Formula	Symmetry	Case	Method	Result	experimental value
BiPbAgSe3	Imm2	-	r2SCAN+rVV10	E_form -0.4 eV per atom	-
Au3Sc3Sb4	I-43d	-	r2SCAN+rVV10	magnetic moment 0.0 Bohr magnetons per atom	-
BiPb2TlCs4O6	P21	temperature: 300	Boltzmann equation in r2SCAN	r²SCAN-calculated mean κph at 300 K 0.59 W/m·K; minimum over directions of the lattice thermal conductivity κl at 300 K from r2SCAN Boltzmann transport 0.53 W/m·K; lattice thermal conductivity anisotropy ratio κ_max/κ_min at 300 K (BTE, r2SCAN) 1.24; mean fractional phonon linewidth at T = 300 K from r²SCAN Boltzmann transport calculations 7.97 %; fraction of the phonon thermal conductivity carried by interband tunneling at 300 K (r2SCAN BTE) 31.72 %	-
CdInAsS	R3m	-	AMSET without the carriers' screening of phonons (r2SCAN's bands fitted to HSE06's, with spin-orbit coupling)	μn at 300 K from AMSET 1233 cm² V⁻¹ s⁻¹; (S²σ)_max (n-type, T = 300 K, AMSET) 3.9 μW/(cm K²); n-type Seebeck coefficient S (10¹⁹ cm⁻³, 300 K, AMSET) -68 μV/K; zT_max (n-type, 300 K, assumed κ_lat) 0.11; electron mobility μe at 300 K along the second-highest-mobility axis (AMSET) 1346 cm² V⁻¹ s⁻¹; 1/τ_POP (electrons, pure crystal, 300 K) 14.2 per ps	-
PtPHS	Pc	-	r2SCAN	V/N 17 Å^3/atom	-
ZnY5Sb4	I4/m	-	r2SCAN	largest atomic magnetic moment 0.37 μB; μ_0M_s 0.00 T; absolute value of the spin polarization at EF 0.00 %; energy of the lowest non-ferromagnetic order relative to the ferromagnetic state -11 meV per magnetic atom	-
Sb2Te2I	I4/mmm	-	optB86b-vdW	V/N 35 Å^3/atom	-
Ga2CuAsS2	I-4m2	-	r2SCAN+rVV10	K0 83 GPa	-
Cd2BaSb2	P-3m1	-	r2SCAN	density 6.14 g/cc; formation energy with respect to competing phases -64 meV per atom; cohesive energy 2.55 eV per atom	-
SnNi2Mg	Fm-3m	-	a learned potential, at 300 K with vibrations, on a structure that the potential relaxed and DFT didn't	MLIP atomic volume at 300 K with phonon contributions 14.42 Å^3/atom	volume = 14.17 Å³/atom (diffraction)
Ir2SnPbO6	P63/m	-	HSE06	E_form -1.0 eV per atom	-
SiBC2	P-4m2	-	r2SCAN	r2SCAN square-wire resistivity ρ (w = 8 nm, T = 300 K) 18.4 micro-ohm cm	-
GeB4O8	C2	-	DD-r2SCANH with spin-orbit coupling	calculated band gap 9.9 eV	-
Tl2AgVO4	C2/c	-	r2SCAN+U	magnetic moment 0.0 Bohr magnetons per atom	-
SnAl2Cu13S16	Cm	-	r2SCAN	ratio of the two largest principal plasma energies (smaller/larger) 0.71; fraction of incident solar radiation absorbed by a flat surface 72 %; T_vis (daylight, 200 nm thick film) 0.00 %; LSPR quality factor −ε′/ε″ (λ = 555 nm) 0.00; reflectance R at λ = 555 nm 26 %; reflectance difference between polarizations at 555 nm 18 points	-
As2Se3	R-3m	-	HSE06+D3	calculated min. direct gap 0.59 eV; density 5.94 g/cc	As2Se3 (amorphous): density = 4.61 g/cm³ (298 K); As2Se3 (phase not stated): smallest direct gap = 2.0 eV (single crystal, 300 K, optical absorption)
GeSeS	Pmmn	-	HSE06 with spin-orbit coupling where it matters	average electron effective mass 0.21 m₀	-
Cs4Te3S3	P1	-	r2SCAN	V/N 40 Å^3/atom	-
(0001)-oriented Bi2Sn2Sr surface	R-3m	-	r2SCAN	vacuum work function 3.8 eV	-
In3AuPt2Ti3Li2	I-4m2	-	HSEsol	static dielectric constant 28	-
TmO2H2Cl	Pnma	-	r2SCAN+D4	density 5.84 g/cc; formation energy with respect to competing phases -46 meV per atom	-
Ru3ScB	Pm-3m	-	r2SCAN, with independent particles	k (film, λ = 365 nm) 3.39; Re(ñ) of the film at 365 nm 3.37	-
MgCsH3	R-3m	-	r2SCAN	magnetic moment 0.0 Bohr magnetons per atom	-
Zr8N7	Fm-3m	spin-orbit: if heavy	isotropic Eliashberg theory in r2SCAN	superconducting transition temperature from isotropic Eliashberg theory 8.7 K	-
Fe2SrO4	P21	temperature: 300	HSE06	τ_4ph⁻¹/τ_tot⁻¹ for heat-carrying phonons at T = 300 K (HSE06, Boltzmann equation) 10.8 %; thermal-conductivity-weighted median phonon mean free path at 300 K from HSE06 BTE calculations 27.1 nm	-
YTe3	I41/amd	-	r2SCAN+rVV10	density 6.52 g/cc; formation energy with respect to competing phases -24 meV per atom; cohesive energy 4.05 eV per atom; N(EF) 0.19 per eV per atom	-
Al2KGeAs	P63mc	-	r2SCAN+rVV10	magnetic moment 0.0 Bohr magnetons per atom	-
(110)-oriented zeta-Fe2N-type V2C surface	-	-	r2SCAN	vacuum work function 3.1 eV	-
Tm3As2S3	Amm2	-	r2SCAN+rVV10	V/N 20 Å^3/atom	-
RaPbDyTaO6	P21/c	-	r2SCAN	shear modulus μ 66 GPa; Young's modulus E 170 GPa	-
Ba2Ni3N2	Cmce	-	r2SCAN	calculated band gap 0.0 eV	-
TiOSe	P213	-	r2SCAN+U	V/N 14 Å^3/atom	-